According to PBE, a sheet of BiSbSeTe2 (remark: doubtful) has a VBM depth below vacuum of 5.22 eV. According to LDA, the (0001) surface of Mg3Au (space group P63/mmc) (17.2 Å film) (remark: doubtful: it includes the strain energy of another functional's geometry) has a surface energy per unit area of 1.11 J/m². According to vdW-DF-cx, a (001)-oriented alpha-MoSi₂ surface (7.8 Å thick film) (remark: doubtful: it includes the strain energy of another functional's geometry) has a surface energy per unit area of 2.70 J/m². According to WC, a (100)-oriented NbP surface (space group I4₁md) (10.0 Å thick film) (remark: doubtful: it includes the strain energy of another functional's geometry) has a surface energy per unit area of 2.92 J/m². At the optB86b-vdW level, a (101̄1)-oriented rhombohedral Bi surface (space group R3̄m) (7.5 Å thick film) (remark: doubtful) shows a mean density of states in a window of roughly ±0.2 eV centred on E_F of 0.199 states/eV per atom. At the vdW-DF-cx level, a Mo-on-Ti substitution in TaTiSi₄ (space group F222) (1 out of 6) shows a mean density of states in a window of roughly ±0.4 eV centred on E_F of 0.317 states/eV per atom. At the WC level, a (112̄0)-oriented Zn₃CdMgSe₅ surface (space group R3m) (8.2 Å thick film) (remark: doubtful: it includes the strain energy of another functional's geometry) shows a surface energy per unit area of 0.34 J/m². At the LDA level, a (0001)-oriented slab of Cu (~13 Å thick, outermost Cu replaced by Ir) shows a work function φ of 6.07 eV. At the PBE level, a (112̄0)-oriented CuPt-ordered Ga₂AsSb surface (4.2 Å thick film) shows an E_vac − E_CBM of 3.83 eV. At the MACE-MPA-0 (machine-learned potential) level, a (101̄0)-oriented anti-CdI2-type Ti₂O surface (10.2 Å thick film) shows a surface energy per unit area of 2.07 J/m². According to PET-OMAD-S (machine-learned potential), a (100)-oriented TiSi surface (space group Cmmm) (7.3 Å thick film) has a surface energy per unit area of 1.65 J/m². According to PBEsol, a (112̄0)-oriented SnNaN surface (space group P6₃mc) (10.0 Å thick film) has a mean distance to the closest neighbouring atom of 2.193 Å, an extent of the slab's atomic coordinates along the surface normal of 9.443 Å and a closest atom–atom distance of 2.008 Å. At the LDA level, L12 Fe3Ga (space group Pm-3m) shows a calculated band gap of 0.00 eV. According to PBEsol, TaNb2C3 (space group R32) has a mean density of states in a window of roughly ±0.4 eV centred on E_F of 0.740 states/eV per atom, a Hill shear modulus of 121.3 GPa, a Hill-averaged Young's modulus of 320.1 GPa, a frequency of the highest optical mode at Γ in the computed cell of 524.4 cm^-1 and an enthalpy of mixing ΔH_mix from the P6̄m2 end members NbC and TaC of -0.519 meV/atom. At the MACE-MPA-0+D3(BJ) (machine-learned potential) level, Ge₂HfSiN₄O₂ (space group P1) shows an atomic volume of 14.4 A^3/atom. At the PBE level, SrCa3 (space group Pm-3m) shows an E_f of 0.01 eV per atom. At the PBE level, a (100)-oriented AlInO₃ surface (space group C2/m) (18.9 Å thick film) shows a calculated E_g^dir of 2.627 eV. At the PBE level, a neutral Ba vacancy defect in TlBaSiH (space group P3m1) (36-atom supercell) shows a calculated largest gap near E_F of 0.264 eV and a calculated energy of the lowest unoccupied state relative to the highest occupied state of 0.000 eV. At the PBE level, a (100)-oriented Ni₄MoV surface (space group C2/m) (4.2 Å thick film) shows a work function φ of 4.74 eV. According to r2SCAN, MgCaGe₄O₁₀ (space group P1) has an electron effective mass of 0.35 m_0. According to PBE0@PBE, InAlGa₂O₆ (space group R3) has a calculated largest gap near E_F of 5.072 eV and a calculated energy of the lowest unoccupied state relative to the highest occupied state of 5.072 eV. According to non-SCC DFTB (tight binding), α-cristobalite SiO₂ has an atomic volume of 13.5 A^3/atom. In experiments on SiO2 (P41212), the volume is 14.35 Å³/atom (diffraction). At the PBEsol level, a (010)-oriented BiSbSTe₂ surface (space group Pm) (10.5 Å thick film) shows a mean distance to the closest neighbouring atom of 2.718 Å, an extent of the slab's atomic coordinates along the surface normal of 8.797 Å and a closest atom–atom distance of 2.430 Å. According to HSE06@PBE, GaN (space group Cmc21) (under +1.2% of biaxial strain in the (11-20) plane) has a calculated largest gap near E_F of 3.178 eV and a calculated energy of the lowest unoccupied state relative to the highest occupied state of 3.178 eV. In experiments on unstrained GaN (2H, P63mc), the band gap is 3.39 eV (direct).